First-principles data

Calculations on Ba2Fe5O10 (space group R3, #146) with the learned potential PET-OMATPES, at its own relaxed structure and not DFT's yield a volume in a learned potential, at its own relaxed structure of 13.43 Å³ per atom, a formation energy in a learned potential, at its own relaxed structures of -1.763 eV per atom and an energy above rivals in a learned potential, at its own relaxed structures of 184 meV per atom.
Calculations on BaFeTaO5 (space group C2/m, #12) with the learned potential PET-OMATPES, at its own relaxed structure and not DFT's yield a volume in a learned potential, at its own relaxed structure of 12.65 Å³ per atom, a formation energy in a learned potential, at its own relaxed structures of -2.678 eV per atom and an energy above rivals in a learned potential, at its own relaxed structures of 80 meV per atom.
Calculations on Tl2CoI3F (space group Cm, #8) with the learned potential PET-OMATPES, at its own relaxed structure and not DFT's yield a volume in a learned potential, at its own relaxed structure of 40.48 Å³ per atom, a formation energy in a learned potential, at its own relaxed structures of -0.911 eV per atom and an energy above rivals in a learned potential, at its own relaxed structures of 89 meV per atom.
Calculations on Ba2FeB2N4 (space group R-3m, #166) with the learned potential PET-OMATPES, at its own relaxed structure and not DFT's yield a volume in a learned potential, at its own relaxed structure of 16.25 Å³ per atom, a formation energy in a learned potential, at its own relaxed structures of -0.598 eV per atom and an energy above rivals in a learned potential, at its own relaxed structures of 471 meV per atom.
Calculations on Bi2Mn3O8F2 (space group C2, #5) with the learned potential PET-OMATPES, at its own relaxed structure and not DFT's yield a volume in a learned potential, at its own relaxed structure of 12.69 Å³ per atom, a formation energy in a learned potential, at its own relaxed structures of -1.952 eV per atom and an energy above rivals in a learned potential, at its own relaxed structures of 34 meV per atom.
Calculations on GdOF (space group Pm, #6) with the learned potential PET-OMATPES, at its own relaxed structure and not DFT's yield a volume in a learned potential, at its own relaxed structure of 21.55 Å³ per atom, a formation energy in a learned potential, at its own relaxed structures of -3.926 eV per atom and an energy above rivals in a learned potential, at its own relaxed structures of 197 meV per atom. In experiments on GdOF (R-3m), the formation enthalpy is -1201 kJ/mol (powder, 298 K, oxide melt drop solution calorimetry).
Calculations on Ba3ThZr2O9 (space group P63/mmc) with the learned potential PET-MAD, at its own relaxed structure and not DFT's yield a volume in a learned potential, at its own relaxed structure of 17.07 Å³ per atom, a formation energy in a learned potential, at its own relaxed structures of -3.544 eV per atom and an energy above rivals in a learned potential, at its own relaxed structures of 84 meV per atom.
Calculations on Tl2Cu9S8 (space group Cm, #8) with the learned potential PET-MAD, at its own relaxed structure and not DFT's yield a volume in a learned potential, at its own relaxed structure of 18.28 Å³ per atom, a formation energy in a learned potential, at its own relaxed structures of -0.241 eV per atom and an energy above rivals in a learned potential, at its own relaxed structures of 67 meV per atom.
Calculations on GdU2O6F (space group Immm, #71) with the learned potential PET-OMATPES, at its own relaxed structure and not DFT's yield a volume in a learned potential, at its own relaxed structure of 11.95 Å³ per atom, a formation energy in a learned potential, at its own relaxed structures of -3.639 eV per atom and an energy above rivals in a learned potential, at its own relaxed structures of 113 meV per atom.
Calculations on HfCo3B2 (space group P6/mmm) with the learned potential PET-OMATPES, at its own relaxed structure and not DFT's yield a volume in a learned potential, at its own relaxed structure of 10.00 Å³ per atom, a formation energy in a learned potential, at its own relaxed structures of -0.522 eV per atom and an energy above rivals in a learned potential, at its own relaxed structures of 20 meV per atom. Experimentally, it has a volume of 10.27 Å³/atom (diffraction).
Calculations on CrGeF7 (space group C2/c, #15) with the learned potential PET-OMATPES, at its own relaxed structure and not DFT's yield a volume in a learned potential, at its own relaxed structure of 15.29 Å³ per atom, a formation energy in a learned potential, at its own relaxed structures of -2.736 eV per atom and an energy above rivals in a learned potential, at its own relaxed structures of 55 meV per atom.
With the learned potential PET-MAD, at its own relaxed structure and not DFT's, we obtain for Na3MoRh2As3 (space group P21/m, #11) a volume in a learned potential, at its own relaxed structure of 19.49 Å³ per atom, a formation energy in a learned potential, at its own relaxed structures of -0.518 eV per atom and an energy above rivals in a learned potential, at its own relaxed structures of 26 meV per atom.
With the learned potential PET-OMATPES, at its own relaxed structure and not DFT's, we obtain for FeZrI4Br2 (space group P-1, #2) a volume in a learned potential, at its own relaxed structure of 43.70 Å³ per atom, a formation energy in a learned potential, at its own relaxed structures of -0.945 eV per atom and an energy above rivals in a learned potential, at its own relaxed structures of 23 meV per atom.
With the learned potential PET-OMATPES, at its own relaxed structure and not DFT's, we obtain for Be3CoO4 (space group P-43m, #215) a volume in a learned potential, at its own relaxed structure of 8.09 Å³ per atom, a formation energy in a learned potential, at its own relaxed structures of -2.354 eV per atom and an energy above rivals in a learned potential, at its own relaxed structures of 183 meV per atom.
With the learned potential PET-OMATPES, at its own relaxed structure and not DFT's, we obtain for CoMn2F6 (space group P2/m, #10) a volume in a learned potential, at its own relaxed structure of 12.27 Å³ per atom, a formation energy in a learned potential, at its own relaxed structures of -2.654 eV per atom and an energy above rivals in a learned potential, at its own relaxed structures of 56 meV per atom.
With the learned potential PET-MAD, at its own relaxed structure and not DFT's, we obtain for Na2ThGe2O7 (space group P-1, #2) a volume in a learned potential, at its own relaxed structure of 15.23 Å³ per atom, a formation energy in a learned potential, at its own relaxed structures of -2.458 eV per atom and an energy above rivals in a learned potential, at its own relaxed structures of 35 meV per atom.
With the learned potential PET-MAD, at its own relaxed structure and not DFT's, we obtain for Tl2Cu3O4 (space group I4/mmm) a volume in a learned potential, at its own relaxed structure of 16.94 Å³ per atom, a formation energy in a learned potential, at its own relaxed structures of -0.652 eV per atom and an energy above rivals in a learned potential, at its own relaxed structures of 52 meV per atom.
Calculations on Ir2Pt2B (space group R-3m, #166) with the learned potential PET-MAD, at its own relaxed structure and not DFT's yield a volume in a learned potential, at its own relaxed structure of 13.30 Å³ per atom, a formation energy in a learned potential, at its own relaxed structures of -0.111 eV per atom and an energy above rivals in a learned potential, at its own relaxed structures of 53 meV per atom.
With the learned potential PET-MAD, at its own relaxed structure and not DFT's, we obtain for IrZn2 (space group Immm, #71) a volume in a learned potential, at its own relaxed structure of 13.94 Å³ per atom, a formation energy in a learned potential, at its own relaxed structures of -0.106 eV per atom and an energy above rivals in a learned potential, at its own relaxed structures of 221 meV per atom.
With the learned potential PET-OMATPES, at its own relaxed structure and not DFT's, we obtain for Cu3MnO5 (space group Cmcm, #63) a volume in a learned potential, at its own relaxed structure of 9.44 Å³ per atom, a formation energy in a learned potential, at its own relaxed structures of -1.054 eV per atom and an energy above rivals in a learned potential, at its own relaxed structures of 116 meV per atom.
With the learned potential PET-OMATPES, at its own relaxed structure and not DFT's, we obtain for K2NiAs2 (space group Cmcm, #63) a volume in a learned potential, at its own relaxed structure of 27.76 Å³ per atom, a formation energy in a learned potential, at its own relaxed structures of -0.407 eV per atom and an energy above rivals in a learned potential, at its own relaxed structures of 163 meV per atom. When K2NiAs2 (Cmcm) is measured, the volume is 26.32 Å³/atom (diffraction).
With the learned potential PET-MAD, at its own relaxed structure and not DFT's, we obtain for NaPaO3 (space group Im-3, #204) a volume in a learned potential, at its own relaxed structure of 14.60 Å³ per atom, a formation energy in a learned potential, at its own relaxed structures of -3.413 eV per atom and an energy above rivals in a learned potential, at its own relaxed structures of 9 meV per atom.
Calculations on BaCoP2 (space group Cmcm) with the learned potential PET-OMATPES, at its own relaxed structure and not DFT's yield a volume in a learned potential, at its own relaxed structure of 24.88 Å³ per atom, a formation energy in a learned potential, at its own relaxed structures of -0.792 eV per atom and an energy above rivals in a learned potential, at its own relaxed structures of 156 meV per atom.
With the learned potential PET-OMATPES, at its own relaxed structure and not DFT's, we obtain for K5Ni2Sn5As6 (space group P3m1) a volume in a learned potential, at its own relaxed structure of 27.36 Å³ per atom, a formation energy in a learned potential, at its own relaxed structures of -0.438 eV per atom and an energy above rivals in a learned potential, at its own relaxed structures of 49 meV per atom.
With the learned potential PET-OMATPES, at its own relaxed structure and not DFT's, we obtain for FeCrO4 (space group Cmcm, #63) a volume in a learned potential, at its own relaxed structure of 11.80 Å³ per atom, a formation energy in a learned potential, at its own relaxed structures of -1.741 eV per atom and an energy above rivals in a learned potential, at its own relaxed structures of 6 meV per atom.
Calculations on MnPd2O6 (space group P2/m) with the learned potential PET-OMATPES, at its own relaxed structure and not DFT's yield a volume in a learned potential, at its own relaxed structure of 10.87 Å³ per atom, a formation energy in a learned potential, at its own relaxed structures of -0.914 eV per atom and an energy above rivals in a learned potential, at its own relaxed structures of 29 meV per atom.
Calculations on HfCo3Si2 (space group P6/mmm, #191) with the learned potential PET-OMATPES, at its own relaxed structure and not DFT's yield a volume in a learned potential, at its own relaxed structure of 12.34 Å³ per atom, a formation energy in a learned potential, at its own relaxed structures of -0.586 eV per atom and an energy above rivals in a learned potential, at its own relaxed structures of 33 meV per atom.
With the learned potential PET-MAD, at its own relaxed structure and not DFT's, we obtain for La8Si3I4 (space group R-3m, #166) a volume in a learned potential, at its own relaxed structure of 34.62 Å³ per atom, a formation energy in a learned potential, at its own relaxed structures of -1.054 eV per atom and an energy above rivals in a learned potential, at its own relaxed structures of 65 meV per atom.
Calculations on Li3Co3Te2O12 (space group P-1) with the learned potential PET-OMATPES, at its own relaxed structure and not DFT's yield a volume in a learned potential, at its own relaxed structure of 9.61 Å³ per atom, a formation energy in a learned potential, at its own relaxed structures of -1.461 eV per atom and an energy above rivals in a learned potential, at its own relaxed structures of 30 meV per atom.
With the learned potential PET-MAD, at its own relaxed structure and not DFT's, we obtain for LaPtSn (space group F-43m) a volume in a learned potential, at its own relaxed structure of 26.69 Å³ per atom, a formation energy in a learned potential, at its own relaxed structures of -1.069 eV per atom and an energy above rivals in a learned potential, at its own relaxed structures of 74 meV per atom. Measurements on LaPtSn (Pnma) find a volume of 23.63 Å³/atom (diffraction).
With the learned potential PET-MAD, at its own relaxed structure and not DFT's, we obtain for ScPt2Al2 (space group P-3m1, #164) a volume in a learned potential, at its own relaxed structure of 17.59 Å³ per atom, a formation energy in a learned potential, at its own relaxed structures of -1.112 eV per atom and an energy above rivals in a learned potential, at its own relaxed structures of 94 meV per atom.
Calculations on ThMn2C (space group P4/nmm, #129) with the learned potential PET-OMATPES, at its own relaxed structure and not DFT's yield a volume in a learned potential, at its own relaxed structure of 17.08 Å³ per atom, a formation energy in a learned potential, at its own relaxed structures of -0.214 eV per atom and an energy above rivals in a learned potential, at its own relaxed structures of 75 meV per atom.